Calculated properties

According to r2SCAN, Sc2IrCo (space group P4/mmm) has a density of electronic states g(E) within roughly 0.4 eV on either side of the Fermi level of 0.385 states/eV per atom, a near-EF spin polarization of 2.66 % and a maximum site-projected spin moment of 1.229 μ_B.
At the PBEsol level, HfRhCoGa (space group F-43m) (remark: without LO-TO splitting) shows a highest-frequency Γ mode without LO–TO splitting of 194 1/cm.
At the HSE06 level, Al substituting for Cd in NaCuCdS2 (space group P3m1) (1 in 9) (remark: doubtful) shows a substitution energy E_sub of 0.3 eV.
At the HSE06 level, V₁₂Mo₂SiGe (space group #202) shows a calculated E_gap of 0.0 eV.
At the r2SCAN level, Ge_C in 211 MAX phase V₂AlC (1 in 8) shows a substitution energy E_sub of 5.2 eV.
At the r2SCAN level, CaLa₁₃Zr₂ (space group #38) (middle pair) shows a density of electronic states g(E) within roughly 0.4 eV on either side of the Fermi level of 1.460 states/eV per atom.
At the HSE06 level, Sr₃CaS₄(110) (space group #123) (5.9 Å film) shows a conduction band minimum below the vacuum level of 1.4 eV.
According to PET-OMAD-S (machine-learned potential), a neutral Cu vacancy (5-fold site) in Ca2Cu3NiAs4 (space group P-4m2) (30-atom cell, from the pure elements) has an energy of formation of 0.2 eV.
At the DD-RSH-CAM level, Al_Si in Hf₂ZrSiC₄ (space group #156) (1 in 4) shows a calculated largest Eg near the Fermi energy of 1.258 eV, a calculated occupied-unoccupied gap of 0.187 eV, a net spin magnetic moment per cell of 1 μ_B and a maximum site-projected spin moment of 0.267 μ_B.
At the LDA level, Se_S in 1T-NbS₂ (12.5% Se) shows a density of electronic states g(E) within roughly 0.4 eV on either side of the Fermi level of 0.494 states/eV per atom.
According to r2SCAN, Si substituting for Sn (next to 1 Bi and 5 Sb) in Sn5BiSb4 (space group Fmmm) (1 in 15) has a density of electronic states g(E) within roughly 0.4 eV on either side of the Fermi level of 0.471 states/eV per atom.
At the HSE06 level, NiAs-type ZrTe (space group P63/mmc) shows a volume per atom of 24 Å³/atom. Experimentally, it has a volume of 22.49 Å³/atom (diffraction).
According to r2SCAN, Hf_Ti in Ti₂RuAu (space group #123) (1 in 16) has a substitution energy E_sub of -0.1 eV.
At the PBEsol+DMFT level, the (110) surface of CoPd2Al3 (space group P4/mmm) (4.1 Å film) shows a largest lasting magnetic moment of any d shell in the paramagnetic regime of 0.831 μ_B, a maximum short-time (τ = 0) d-shell moment of 1.494 μ_B and an effective mass enhancement of 2.132.
According to rVV10, Ni₃GaTe₂ (space group #194) has an elastic constant C33 of 60.68 GPa, an elastic constant C44 of 15.76 GPa and a Poisson's ratio (Voigt–Reuss–Hill average) of 0.297.
At the PBEsol level, WNi₂ (space group #71) shows a volume per atom of 12 Å³/atom.
According to PET-OMat-S (machine-learned potential), Sn substituting for Sb in In6P2As3Sb (space group P-4m2) (1 in 4) has a substitution energy E_sub of 0.5 eV.
At the HISS level, La₅Ga₄Al(101) (space group #123) (14.6 Å film) (remark: doubtful: it includes the strain energy of another functional's geometry) shows a surface energy of 1.1 J m-2.
At the r²SCAN+SOC level, the (001) surface of TaPt2 (space group I4/mmm) (12.6 Å film) shows a density of electronic states g(E) within roughly 0.2 eV on either side of the Fermi level of 0.501 states/eV per atom.
According to PBEsol, In_Ge in Mg₂GeO₄ (space group #227) (1 in 8) has a substitution energy E_sub of 3.2 eV.
At the vdW-DF-cx level, LaMnSbO₆(11-20) (space group #149) (5.1 Å film) shows a maximum site-projected spin moment of 2.497 μ_B.
According to MACE-MPA-0 (machine-learned potential), a neutral Te-on-Se antisite (site 3 of 3) in Pb6Se5Te (space group Pmmm) (24-atom cell, from the pure elements) has an energy of formation of 0.3 eV.
At the PBEsol level, MgTa₄Rh₅ (space group #123) shows a volume per atom of 15 Å³/atom.
At the N12 level, Sb_W in wolframite-type NiWO₄ (25% Sb) (remark: not the ground state) shows a net spin magnetic moment per cell of 7.001 μ_B and a maximum site-projected spin moment of 1.488 μ_B.